Crystal  Symmetry  Functional  Remark  Result  experimental value
LiMnCrF6  P4_2nm  DFT (r2SCAN)  -  site magnetic moment (max.) 4.20 Bohr magnetons; magnetisation μ0M 0.00 T; energy advantage of parallel spin alignment over the best alternative arrangement -3 meV per magnetic atom  LiMnCrF6 (phase not stated): saturation moment per atom = 0.456 μB (4.2 K)
UFeB4  Cmmm  DFT (r2SCAN)  -  site magnetic moment (max.) 1.83 Bohr magnetons; magnetisation μ0M 0.00 T; Fermi-level spin polarization magnitude 0.0 %; energy advantage of parallel spin alignment over the best alternative arrangement -5 meV per magnetic atom  -
CoZrF7  Cmcm  DFT (r2SCAN)  -  site magnetic moment (max.) 2.96 Bohr magnetons; magnetisation μ0M 0.00 T; energy advantage of parallel spin alignment over the best alternative arrangement -3 meV per magnetic atom  -
MnFeF5  C2  r²SCAN+U  -  site magnetic moment (max.) 4.15 Bohr magnetons; magnetisation μ0M 0.00 T; energy advantage of parallel spin alignment over the best alternative arrangement -102 meV per magnetic atom  -
YNb2Mo2Fe8  P6/mmm  DFT (r2SCAN)  the magnetic order is undecided  site magnetic moment (max.) 2.76 Bohr magnetons; magnetisation μ0M 0.00 T; Fermi-level spin polarization magnitude 0.0 %; energy advantage of parallel spin alignment over the best alternative arrangement -3.6 meV per magnetic atom  -
Cs2KMnF6  I4/mmm  DFT (r2SCAN)  the magnetic order is undecided  site magnetic moment (max.) 3.26 Bohr magnetons; magnetisation μ0M 0.25 T; energy advantage of parallel spin alignment over the best alternative arrangement 0.0 meV per magnetic atom  -
CrSCl  I4_1md  r²SCAN+rVV10  -  site magnetic moment (max.) 2.79 Bohr magnetons; magnetisation μ0M 0.60 T  -
TaVNi2B6  Amm2  DFT (r2SCAN)  -  site magnetic moment (max.) 0.15 Bohr magnetons; magnetisation μ0M 0.00 T; Fermi-level spin polarization magnitude 0.0 %; energy advantage of parallel spin alignment over the best alternative arrangement -0.2 meV per magnetic atom  -
Ta7Fe4Si2C7  I4/mmm  DFT (r2SCAN)  the magnetic order is undecided  site magnetic moment (max.) 2.62 Bohr magnetons; magnetisation μ0M 0.42 T; Fermi-level spin polarization magnitude 6 %; energy advantage of parallel spin alignment over the best alternative arrangement 2 meV per magnetic atom  -
Li3CrTcO5  P1  r²SCAN+rVV10  -  site magnetic moment (max.) 2.31 Bohr magnetons; magnetisation μ0M 0.00 T; energy advantage of parallel spin alignment over the best alternative arrangement -155 meV per magnetic atom  -
MnFeF4  I41md  r²SCAN+U  -  site magnetic moment (max.) 4.22 Bohr magnetons; magnetisation μ0M 0.00 T; energy advantage of parallel spin alignment over the best alternative arrangement -21 meV per magnetic atom  -
NiBrCl2  P-1  r²SCAN+rVV10  the magnetic order is undecided  site magnetic moment (max.) 1.59 Bohr magnetons; magnetisation μ0M 0.24 T; energy advantage of parallel spin alignment over the best alternative arrangement 0.0 meV per magnetic atom  -
Li6Ni13Si6O32  C2/m  r²SCAN+U  the magnetic order is undecided  site magnetic moment (max.) 1.65 Bohr magnetons; magnetisation μ0M 0.41 T; Fermi-level spin polarization magnitude 100 %  -
Li2FeO4  R-3  r²SCAN+U  the magnetic order is undecided  site magnetic moment (max.) 1.43 Bohr magnetons; magnetisation μ0M 0.27 T  -
CrMn2FeP4  Cc  DFT (r2SCAN)  -  site magnetic moment (max.) 2.19 Bohr magnetons; magnetisation μ0M 0.76 T; Fermi-level spin polarization magnitude 30 %; energy advantage of parallel spin alignment over the best alternative arrangement 38 meV per magnetic atom  -
CdV2O4  I41/amd  DFT (PBE)  -  site magnetic moment (max.) 1.41 Bohr magnetons; magnetisation μ0M 0.00 T; energy advantage of parallel spin alignment over the best alternative arrangement -25 meV per magnetic atom  ordered moment = 1.19 μB (powder, for V)